B$_{6}$SbP$_{5}$ (P31m) was studied in RPA@r2SCAN, where its formation enthalpy equals -0.33 eV/atom.

Within HSE06, IrPtAl$_{2}$ (Cmmm) is found to have a transverse wave speed c$_{T}$ in a polycrystalline solid of 2.838 km/s and a Debye temperature from elastic constants of 392.9 K.

Within HSE06, ordered Ga$_{0.25}$Al$_{0.75}$As$_{0.75}$Sb$_{0.25}$ (P3m1) (-1.2% equibiaxial strain in (0001)) is found to have a calculated minimum direct band gap of 0.954 eV, an elastic strain energy of 3.508 meV/atom and a mean in-plane stress (negative in compression) of -1.950 GPa.

AgBeAs (P6$_{3}$/mmc) was studied in PET-MAD-S 1.6 (machine-learned potential) (remark: without LO-TO splitting), where its highest Γ-point phonon frequency equals 581 cm⁻¹.

Within AM05, ordered Mg$_{0.2}$Zn$_{0.8}$S$_{0.2}$Se$_{0.8}$ (R3m) (remark: doubtful: it includes the strain energy of another functional's geometry) is found to have a formation enthalpy of -0.76 eV/atom.

Within vdW-DF-cx, TiSTe (R$\bar{3}$m) is found to have a DOS near E$_{F}$ (about ±0.2 eV) of 0.422 states/eV per atom.

ordered Ga$_{0.4}$Al$_{0.6}$As (Cm) (-1.6% uniaxial strain parallel to [100]) was studied in PBEsol, where its lowest zone-center optical phonon frequency (negative if imaginary) equals 68.52 cm⁻¹.

Within r2SCAN, HfCu$_{2}$Zn (P4/mmm) is found to have a calculated band-gap energy of 0.00 eV.

Within HSE06+D3, C$_{2}$HgN$_{2}$S$_{2}$ (C2/m) is found to have an a-axis lattice constant of 10.90 Å, a lattice parameter b of 4.060 Å, a cell length c of 6.563 Å, a density of 3.636 g/cm^3, a mean distance to the closest neighbouring atom of 1.482 Å and a β angle of the conventional unit cell of 95.08 degrees. Experiment gives it a = 10.878, b = 4.042, c = 6.435 Å (single crystal, single-crystal diffraction, on the paper's own axes) and a density of 3.71 g/cm³.

Within PBEsol, Ba$_{3}$SrO$_{3}$ (R3m) is found to have a G$_{H}$ of 10.89 GPa, a Young's modulus (Voigt–Reuss–Hill average) of 29.74 GPa, a Γ-point frequency of the computational cell's topmost phonon branch of 343.6 cm⁻¹, an E$_{mix}$ (ref. Ba$_{4}$O$_{3}$ and Sr$_{4}$O$_{3}$, both P$\bar{4}$3m) of 5.214 meV/atom, a Hill-averaged Poisson ratio of 0.365 and a speed of sound (longitudinal, polycrystalline) of 3.407 km/s.

Within HSE03, CaZnPN (P4/nmm) is found to have a mean atomic volume of 15.9 A^3/atom.

Within r2SCANh, AlTe (R$\bar{3}$m) is found to have a calculated band-gap energy of 1.69 eV.